Ag2Al2Cu3 [C2/m], under uniaxial strain of -3% in the [001] direction by HSE12 -> average volume per atom 14 A^3/atom
GaO8V3 [Cm], under uniaxial strain of -3.6% in the [010] direction by r2SCANh -> theoretical band gap Eg 1.0 eV
GeTiO4 [Cc] by r2SCAN+D3(BJ) -> theoretical minimum direct band gap 4.828 eV
Hf2N3Na [P-3m1] by DFT-r2SCAN -> εs 33
AlB2N3 [P63mc], (0001)-plane biaxial strain: -1% by DFT-r2SCAN (remark: without LO-TO splitting) -> highest Γ-point phonon frequency 1264 1/cm
RhTeY [F-43m] by PET-MAD-S 1.6 (machine-learned potential) -> average volume per atom 23 A^3/atom
Fe5W3 [P4/mmm], under 1.5 GPa pressure by DFT-r2SCAN -> net magnetization 1.3 μB per atom
CsNbSe4Tl2 [I-42m] by DFT-r2SCAN -> density 5.686 g/cm³, average nearest-neighbour interatomic distance 2.767 Å, a 7.971 Å, c lattice constant 8.737 Å, average distance from the Cs site to its 14 nearest neighbors 3.907 Å
SnZr2 [I4/mmm] by DFT-PBEsol -> electron-phonon resistivity at 300 K 50 μΩ-cm
CdZn3Se2Te2 [Cm], +1.2% biaxial strain in the (001) plane by DFT-r2SCAN -> average volume per atom 27 A^3/atom
CaO4W [I41/a], under uniaxial strain of +2% in the [001] direction by DFT-r2SCAN -> average volume per atom 13 A^3/atom; vs observed: unstrained CaO4W (I41/a): volume 13.02 Å³/atom (298 K, diffraction)
Mg2O3Sr [Immm] by rigid-ion Morse (force field) -> average volume per atom 12 A^3/atom
AgBaGaZn2 [Imm2], under 4 GPa pressure by vdW-DF2 -> average volume per atom 24 A^3/atom
Zr4PtGe [I422] by DFT (LDA) -> theoretical band gap Eg 0.0 eV
AlCuIrNb [F-43m] by PET-OMat-S (machine-learned potential) -> Voigt–Reuss–Hill shear modulus 34.64 GPa, isotropic Young's modulus in the Voigt–Reuss–Hill (VRH) scheme 98.03 GPa, elastic constant C11 204.8 GPa, elastic constant C12 185.8 GPa, elastic constant C44 75.75 GPa, VRH Poisson's ratio 0.415
Cu3AgIn [Cm], at 20 GPa by r2SCAN+D3(BJ)-ATM -> density of states N(E) averaged over approximately EF ± 0.2 eV 0.255 states/eV per atom
ordered Ge0.125Si0.875C [R3m] by GFN1-xTB (tight binding) -> theoretical band gap Eg 2.2 eV
Cd2SnSiAs4 [I-42m] by DFT-r2SCAN -> average volume per atom 26 A^3/atom
AuPd [I41/amd] by PET-MAD-S 1.6 (machine-learned potential) -> average volume per atom 16 A^3/atom
AsNaSn [P63mc] by PET-MAD-S 1.6+D3(BJ) (machine-learned potential) -> bulk modulus B0 33 GPa
BeHgS2 [Cm] by MACE-MPA-0 (machine-learned potential) (remark: without LO-TO splitting) -> highest Γ-point phonon frequency 495 1/cm
Au2CaGeTi [I-4m2] by PET-OMat-S (machine-learned potential) -> elastic constant C44 32.17 GPa, VRH Poisson's ratio 0.344, longitudinal acoustic velocity (polycrystalline average) 3.770 km s⁻¹, polycrystalline shear wave velocity 1.838 km s⁻¹, Debye temperature from elastic constants 224.5 K
CsK4CuO2Se [P4/mmm], +1.5% uniaxial strain along [001] by PBEsol+D3 -> strain energy Es 1.046 meV/atom, uniaxial stress σ (positive in tension) 0.796 GPa
S6SnTiZr [Cm] by r2SCAN+D3(BJ) -> theoretical minimum direct band gap 0.947 eV
Al4Ge3P4Si [Cm], (001)-plane biaxial strain: -2% by DD-r2SCANH -> theoretical band gap Eg 1.2 eV
Be3Se5TeZn3 [P3m1] by DFT-r2SCAN (remark: without LO-TO splitting) -> highest Γ-point phonon frequency 544 1/cm
ReSeTe [Pm] by LAK (remark: doubtful: it includes the strain energy of another functional's geometry) -> ΔHf 0.0 eV atom⁻¹
As2LaP [Pm] by PET-OMat-S (machine-learned potential) -> Voigt–Reuss–Hill shear modulus 35.78 GPa, isotropic Young's modulus in the Voigt–Reuss–Hill (VRH) scheme 89.65 GPa, VRH Poisson's ratio 0.253, longitudinal acoustic velocity (polycrystalline average) 4.408 km s⁻¹, polycrystalline shear wave velocity 2.536 km s⁻¹, Debye temperature from elastic constants 291.3 K
β-SiZr [Cmcm], uniaxial strain ∥ [010]: +2.4%, transverse dimensions constant by PET-OMat-S (machine-learned potential) -> strain energy Es 9.462 meV/atom, uniaxial stress σ (positive in tension) 6.860 GPa
Lu2O7Sn2 [C2/m] by SevenNet-l3i5 (machine-learned potential) -> bulk modulus B0 113 GPa
BiCl6MgTl [P312] by rMS-RPBEl -> average volume per atom 34 A^3/atom
Li2MnSe4Sn [I-4], (001)-plane biaxial strain: -1.5% by DFT-HSE06 -> average volume per atom 25 A^3/atom